Computed values

compound	symmetry	system	functional	remark	result	experiment
CdBaAs2O7	P-1	(001) plane strained biaxially by +3%	CHGNet 0.3.0 (machine-learned potential)	-	atomic volume 16.1 Å3/atom	-
Au2In	Amm2	-1.5% biaxial strain in the (001) plane	PBE	-	distance from Au to its farthest first-shell neighbor 3.426 Å; out-of-plane strain normal to (001) 2.646 %	-
AlBi2TiO6	R-3	(0001) plane strained biaxially by +1.2%	PET-OMat-S (machine-learned potential)	-	strain-induced change in total energy 3.249 meV per atom; average in-plane normal stress (+ tensile, − compressive) 3.623 GPa	-
VMn5Co2O12	C2/m	-	PBE+U	-	formation energy per atom -1.73 eV atom⁻¹	-
ZrHfO3Te	-	free-standing 2D crystal, uniaxial ε = -1% along the shortest lattice translation	PBEsol	-	strain-induced change in total energy 1.148 meV per atom; uniaxial membrane stress (negative in compression) -1.534 N/m	-
HfO2	Pca21	-	GW (G₀W₀@PBE)	-	computed min. direct gap 6.183 eV	HfO2 (monoclinic, P21/c): smallest direct gap 5.61 eV (powder, 300 K, diffuse reflectance)
CdZn2Mg3S3Se3	P31m	+2.4% [0001] uniaxial strain, lateral dimensions fixed	HSE06@PBE	-	computed min. direct gap 2.674 eV	-
SrBaLi2Br6	P4/mmm	-	PBEsol	-	calculated density 4.590 g cm⁻³; mean distance to the closest neighbouring atom 2.736 Å; lattice parameter along the a axis 5.066 Å; c lattice constant 10.12 Å; mean bond length between the Br site and its 2 nearest neighbours 2.533 Å	-
Ru2ScKO6	I-42m	-	PBEsol	-	computed band gap 0.00 eV	-
LiOH	P4/nmm	-1.6% uniaxial strain along [110]	r2SCAN+D3(BJ)	-	atomic volume 8.3 Å3/atom	unstrained LiOH (P4/nmm): volume 9.08 Å³/atom (diffraction)
HfSnGe2O8	Cmm2	+2.4% biaxial strain in the (010) plane	HSE06@PBE	-	computed min. direct gap 3.022 eV	-
CrNbSe2	P-6m2	(10-10)-plane biaxial strain: +2%, cell clamped out of plane	PBEsol	not the ground state; doubtful	net magnetic moment μ 1.07 Bohr magnetons per atom	-
MnCdS2	Cm	-2.4% uniaxial strain parallel to [010]	mBJ	-	net magnetic moment μ 0.00 Bohr magnetons per atom	-
NbTaLiNaO6	R3	-	LDA	doubtful: it includes the strain energy of another functional's geometry	formation energy per atom -2.97 eV atom⁻¹	-
h-TiBaO3	-	(0001) plane strained biaxially by -1%	rigid-ion Morse (force field)	-	atomic volume 13.1 Å3/atom	unstrained TiBaO3 (P63/mmc): volume 13.21 Å³/atom (296 K, diffraction)
Zn2MgO3	P-3m1	(0001) plane strained biaxially by +3%	HSE06@PBE	-	computed band gap 3.52 eV	Zn2MgO3 (alloy, P63mc): band gap 3.99 eV (film, optical transmission)
InScN2	P4/mmm	-	WC	-	C33 299.5 GPa; C44 130.5 GPa	-
AlInGe	P63/mmc	at 8 gigapascals	PBEsol	doubtful	density of states within about 0.2 eV of the Fermi energy 0.476 states/eV per atom	-
CdPb3Te4	Imma	(100)-plane biaxial strain: -2.4%, cell clamped out of plane	r2SCAN	-	strain-induced change in total energy 16.38 meV per atom; average in-plane normal stress (+ tensile, − compressive) -3.436 GPa	-
Bi2Se2Te	-	free-standing 2D crystal	LDA	-	electron affinity (EA) 5.00 eV	-
hcp Al	-	sheared by +1.5% between the [1-100] and [11-20] axes	PBE	-	strain-induced change in total energy 0.177 meV per atom; τ_shear 0.250 GPa	-
BiSb3SeTe5	R3m	sheared by +1.5% between the [100] and [010] axes	PBE+D3(BJ)	doubtful: the gap is so narrow that the bands may be crossed or inverted	computed band gap 0.08 eV	-
BiNaH6	R-3	(0001) plane strained biaxially by -1.5%	PBEsol	-	computed band gap 0.00 eV	-
HgBe3S2Te2	R3m	-	r2SCAN	-	hole effective mass mh* harmonically averaged over directions 0.345 m_e	-
WHfN2	P-6m2	-	PBEsol	-	density of states within about 0.2 eV of the Fermi energy 0.302 states/eV per atom; Fermi velocity averaged over the Fermi surface 2.840 10⁵ m/s	-
SiPb	P63mc	at 2 gigapascals	PET-OMat-S (machine-learned potential)	-	atomic volume 29.8 Å3/atom	-
Mg2SSe	P-4m2	-0.5% uniaxial strain parallel to [110]	PBEsol	without LO-TO splitting	top zone-centre optical mode 327 cm⁻¹	-
Mo4SeTe7	Pm	+3% biaxial strain in the (001) plane	rev-vdW-DF2	-	atomic volume 25.9 Å3/atom	-
ZnS	P63mc	-	PBEsol	-	lattice parameter along the a axis 3.788 Å; c lattice constant 49.52 Å; calculated density 4.206 g cm⁻³; mean distance to the closest neighbouring atom 2.320 Å; shortest S–neighbor distance in the first coordination shell 2.319 Å; distance from S to its farthest first-shell neighbor 2.325 Å	a = 3.82, c = 50.08 Å (16-layer polytype, diffraction); ZnS (phase not stated): density 4.075 g/cm³
Sn2Ge5Si	P3m1	sheared by +1.2% between the [0001] and [11-20] axes	r2SCAN	-	mean distance to the closest neighbouring atom 2.505 Å; shortest Si–neighbor distance in the first coordination shell 2.494 Å; distance from Si to its farthest first-shell neighbor 2.612 Å	-
Na3ClI2	P-3m1	(0001) plane strained biaxially by -1.5%	LDA	-	atomic volume 26.7 Å3/atom	-
Al8RhNiIr2	C222	-	r2SCAN	doubtful: it includes the strain energy of another functional's geometry	formation energy per atom -0.63 eV atom⁻¹	-